Calculated properties

LiInMo₃O₈ (P3m1) by r2SCAN+U -> volume 11 Å^3/atom
NaFe₂I₈ (C2/m) by r2SCAN+U+rVV10 -> volume 39 Å^3/atom
C₇H₁₀CuF₆NS₂ (C2/c) by r2SCAN+rVV10 -> volume 11 Å^3/atom
NaCdZn2F7 (Imma) by r2SCAN -> volume 12 Å^3/atom
Tl₄Np₃PuTe₈ (R3̄m) by r2SCAN+rVV10 -> volume 36 Å^3/atom
Hf₃Co₂Au (P4/mmm) by r2SCAN -> volume 17 Å^3/atom
V4PtGa (Cmc21) by r2SCAN -> volume 14 Å^3/atom
RbWO₂F₃ (Imma) by r2SCAN -> volume 17 Å^3/atom
ScAgZn₂ (Fm3̄m) by r2SCAN -> volume 16 Å^3/atom
Pd₇SnSb₂ (I4/mmm) by r2SCAN -> volume 18 Å^3/atom
IrPtGe₂ (P2₁/m) by r2SCAN -> volume 16 Å^3/atom
Yb₂ScNbO₆ (Fm3̄m) by r2SCAN -> volume 13 Å^3/atom
Zr₂Ni₂Zn (P4/mbm) by r2SCAN -> volume 16 Å^3/atom
Sr₄P₃ (I4̄3d) by r2SCAN+rVV10 -> volume 28 Å^3/atom
KHgF₆ (P1̄) by r2SCAN -> volume 16 Å^3/atom
Sn₄SiS₆ (Cc) by r2SCAN+rVV10 -> volume 27 Å^3/atom
Na₃Ca₃OsO₈ (R3̄m) by r2SCAN -> volume 14 Å^3/atom
MnNi₇Sb₂As₂ (I4/mmm) by r2SCAN -> volume 15 Å^3/atom
Ba2Sr3In2 (C2/m) by r2SCAN -> volume 45 Å^3/atom
Ca2SiO3Cl2 (I4/m) by r2SCAN -> volume 17 Å^3/atom; vs measured: Ca2SiO3Cl2 (I4): volume = 16.71 Å³/atom (diffraction)
CoPtS₄ (C2/m) by r2SCAN+rVV10 -> volume 16 Å^3/atom
CdPtPuO₆ (P3̄1c) by r2SCAN -> volume 13 Å^3/atom
NiRu₂Pt₂ (I4/mmm) by r2SCAN -> volume 14 Å^3/atom
CoAu2F8 (C2/m) by r2SCAN+U+rVV10 -> volume 13 Å^3/atom